Simulation summary

C$_{2}$Hf$_{3}$N$_{2}$Ta [R-3m] by PBE -> lattice parameter a 3.220 angstrom, unit-cell parameter c 31.45 angstrom
Co$_{4}$MoTa [F-43m], neutral cobalt vacancy, relative to the pure elements, supercell of 24 atoms by PBEsol (remark: doubtful) -> E$_{f}$ 2.00 eV
α-ditantalum carbide by PBEsol (remark: doubtful) -> average electron speed at the Fermi level 4.029 10⁵ m/s
In2Ga2AlAs5 [Cm], (010) surface, 4.1 Å film by HSE06@PBE -> EA 3.34 eV
Fe$_{2}$GeSi [P2$_{1}$] by MACE-MPA-0 (machine-learned potential) -> modulus of rigidity (Hill average) 103.5 GPa, VRH Young's modulus 254.0 GPa
O$_{6}$RuSr$_{2}$Zr [I4/m], neutral strontium vacancy, 30-site supercell by PBEsol -> near-Fermi-level density of states (DOS, window half-width ≈ 0.4 eV) 0.274 states/eV per atom, spin polarisation near the Fermi level -18.67 %, total magnetization of the cell 7.699 μB, largest on-site spin moment 1.299 μB
As$_{2}$B$_{3}$Sb [P3m1], (11-20) surface plane, film 7.0 angstroms in thickness by HSEsol -> EA 4.46 eV
Hg$_{2}$SSe [P3m1], (11-20) surface plane, film 8.5 angstroms in thickness by PBEsol -> mean nearest-neighbour distance 2.505 angstrom, film thickness measured between the outermost atomic centers 6.989 angstrom, shortest interatomic distance 2.464 angstrom
La$_{5}$LiSi$_{4}$ [Amm2] by r2SCAN+D3(BJ) (remark: doubtful: it includes the strain energy of another functional's geometry) -> enthalpy of mixing ΔH$_{mix}$ from the P4/mbm end members La$_{3}$Si$_{2}$ and Li$_{3}$Si$_{2}$ 28.91 meV atom⁻¹
AsPSi$_{2}$, 2D sheet by RPBE (remark: doubtful) -> IP 5.56 eV
titanium(IV) oxide (TiO$_{2}$), slab model of the (001) surface, approx. thickness 9 Å, S instead of the outermost O by PBE -> calculated band gap 0.54 eV
LiNaNbO$_{6}$Ta [R3] by r2SCAN -> elastic modulus C$_{44}$ 24.48 GPa, highest zone-center phonon frequency of the computed cell 801.1 1/cm, Voigt-Reuss-Hill Poisson ratio ν$_{VRH}$ 0.297, polycrystalline longitudinal elastic wave velocity v$_{l}$ 5.079 km/s, transverse elastic wave velocity in the polycrystal 2.730 km/s, Debye temperature from elastic constants 396.7 K
rhombohedral tetraaluminium tricarbide [R-3m], (11-20) surface plane, film 5.0 angstroms in thickness by PET-MAD-S 1.6 (machine-learned potential) -> surface formation energy 2.08 J m⁻²
PtZnGa2Al2 [R3m] by PW91 -> near-Fermi-level density of states (DOS, window half-width ≈ 0.4 eV) 0.321 states/eV per atom
GeO$_{4}$Ti [Cmmm], (100) surface plane, film 13.0 angstroms in thickness by PBE -> surface formation energy 0.44 J m⁻²
tantalum monophosphide (TaP) [P-6m2], (11-20) surface plane, film 11.6 angstroms in thickness by LDA (remark: doubtful: it includes the strain energy of another functional's geometry) -> surface formation energy 2.88 J m⁻²
ScBi2SbTe6 [Cm], sheet, 1 layer by PBE (remark: doubtful: it includes the strain energy of another functional's geometry) -> E$_{f}$ -0.43 eV atom⁻¹
Mo$_{2}$S$_{5}$Se$_{3}$W$_{2}$ [Cm], 2D sheet, 2 layers thick by r2SCAN+D3(BJ) -> mean nearest-neighbour distance 2.431 angstrom, thickness excluding van der Waals radii 9.659 angstrom, avg. interlayer spacing 6.356 angstrom
MnO$_{4}$Ru [Cmmm] by MACE-MPA-0 (machine-learned potential) (remark: without LO-TO splitting) -> top zone-centre optical mode 538 1/cm
IrNa$_{4}$O$_{4}$ [I4/m], (001) surface plane, film 7.0 angstroms in thickness by PBE (remark: doubtful: it includes the strain energy of another functional's geometry) -> surface formation energy 0.49 J m⁻²
CoPt [Pmma], (001) surface plane, film 13.7 angstroms in thickness by PBEsol -> surface formation energy 2.12 J m⁻²
AlBNP [P-6m2], under +1.5% of biaxial strain in the (0001) plane (on the ordered crystal's own axes) by PBE+D3(BJ) -> lattice parameter a 3.208 angstrom, unit-cell parameter c 6.458 angstrom
O$_{6}$Sn$_{5}$Zn [Pm], 2D sheet, number of layers: 1 by PBE+D3(BJ) (remark: doubtful) -> EA 2.48 eV
Cl$_{4}$MgZn [P2/m], 2D sheet, number of layers: 1 by HSE06 -> EA 2.76 eV
Ag$_{4}$KNaS$_{3}$ [Cm] by rSCAN (remark: doubtful: it includes the strain energy of another functional's geometry) -> E$_{f}$ -0.55 eV atom⁻¹
MnP-type nickel monosilicide [Pnma], (001) surface plane, film 14.0 angstroms in thickness by PET-OMat-S (machine-learned potential) -> surface formation energy 1.81 J m⁻²
orthorhombic zinc germanium dinitride, (100) surface plane, film 11.0 angstroms in thickness by PBE+D3(BJ) -> calculated E$_{g}$ (direct) 1.041 eV [lab value: bulk ZnGeN2 (Pna21): band gap = 3.2 eV (powder, diffuse reflectance at room temperature)]
MoSi$_{6}$W$_{2}$ [C222], (001) surface plane, film 19.9 angstroms in thickness by PBE -> work function Φ 4.25 eV
C40 chromium disilicide [P6$_{2}$22], (0001) surface plane, film 8.5 angstroms in thickness by MACE-MPA-0 (machine-learned potential) -> surface formation energy 1.64 J m⁻²
antimony(III) sulfide (Sb$_{2}$S$_{3}$), cadmium on the antimony site (5-fold site) in a sheet, doped with 12.5% cadmium by PBE (remark: doubtful) -> total magnetization of the cell 0.227 μB, largest on-site spin moment 0.016 μB
Pt$_{3}$Se$_{2}$Te$_{4}$ [Cm] by PBE -> shortest interatomic distance 2.593 angstrom
CdHg$_{3}$SeTe$_{3}$ [Cm] by Stillinger-Weber (force field) -> transverse elastic wave velocity in the polycrystal 1.499 km/s, Debye temperature from elastic constants 157.3 K